Computed values

formula & symmetry & system & method & calculated smallest direct gap [eV] & lab value \\
\hline
Ag$_6$GeCrS$_8$ & Pm, monoclinic & biaxial ε$_∥$ = +1%, (010) plane & DFT-PBEsol & 0.485 & - \\
Zn$_5$HgS$_3$Te$_3$ & P3m1, trigonal & with the lattice vectors of Cd$_5$HgS$_3$Te$_3$ & B3LYP & 0.813 & - \\
rutile GeO$_2$ & P4$_2$/mnm, tetragonal & with the lattice vectors of VO$_2$ & HSEsol & 3.538 & unstrained GeO2 (rutile, P42/mnm): band gap 4.68 eV \\
HfZrSnS$_6$ & P3m1, trigonal & biaxial ε$_∥$ = -1%, (0001) plane & HSE06@PBE & 2.458 & - \\
ordered Zr$_{0.5}$Ti$_{0.5}$CoP & P$\bar{4}$m2, tetragonal & - & DFT (LDA) & 1.553 & - \\
zinc-blende Si$_{0.5}$Ge$_{0.5}$ & - & biaxial ε$_∥$ = +1.6%, (001) plane & HSE06@PBE & 2.122 & - \\
ordered GaTe$_{0.25}$Se$_{0.5}$S$_{0.25}$ & P3m1, trigonal & - & PBE+D3(BJ) & 0.331 & - \\
MgZnCl4 & - & sheet & DFT (LDA) & 4.344 & - \\
ordered In$_{0.75}$Ga$_{0.25}$N & Pm, monoclinic & biaxial ε$_∥$ = -0.75%, (001) plane & DFT (r2SCAN) & 0.236 & - \\
AlPb$_2$TaO$_6$ & Pmm2, orthorhombic & - & DFT-PBE & 1.593 & - \\
Hf3SnO8 & P-4m2 & at 12 GPa & GLLB-SC & 5.107 & - \\
CSi$_9$ & Cm, monoclinic & -2.4% uniaxial strain parallel to [001] & GFN1-xTB (tight binding) & 0.341 & - \\
ordered Zn$_{0.5}$Hg$_{0.5}$Br$_2$ & - & sheet, biaxial strain ε$_∥$ = +2.4% & HSE06@PBE & 3.228 & - \\
V2O5 & Cmcm & - & rev-vdW-DF2 & 2.258 & V2O5 (Pmmn): smallest direct gap 2.3 eV (powder, diffuse reflectance) \\
InS & I4/mcm, tetragonal & +2.25% uniaxial strain parallel to [110] & hybrid DFT (HSE06) & 0.738 & unstrained InS (orthorhombic, Pnnm): smallest direct gap 2.58 eV (single crystal, 10 K, optical absorption) \\
ordered CuInS$_{1.5}$Se$_{0.5}$ & C2, monoclinic & +1% strain along [010], no Poisson relaxation & r²SCANh+D4 & 0.898 & CuInS1.5Se0.5 (alloy, I-42d): band gap 1.3 eV (film, spray pyrolysis) \\
ordered Mg$_{0.6}$Cd$_{0.4}$O & Immm, orthorhombic & biaxial ε$_∥$ = +1%, (001) plane & DFT-PBE & 1.920 & - \\
MoS2 & - & sheet, +0.75% uniaxial strain along a shortest lattice vector & non-SCC DFTB+LJ (tight binding) & 1.597 & - \\
rock-salt PbS & - & - & GW (G₀W₀@PBE) & 0.791 & smallest direct gap 0.41 eV (rocksalt, 300 K, direct) \\
BaPbHf2O6 & Pmm2 & - & HSE06@PBE & 4.997 & - \\
In2AlP2As & P3m1 & - & HSE06@PBE & 1.330 & - \\
GaAlO$_3$ & R32, rhombohedral & - & GLLB-SC & 6.361 & GaAlO3 (alloy, R-3c): band gap 6.45 eV (film, XPS energy-loss onset) \\
wurtzite MgS & - & - & DFT-PBEsol & 3.309 & - \\
zinc-blende InAs & F-43m & +2% uniaxial strain along [111], other dimensions held & HSEsol & 0.200 & unstrained InAs (zinc blende, F-43m): band gap 0.36 eV \\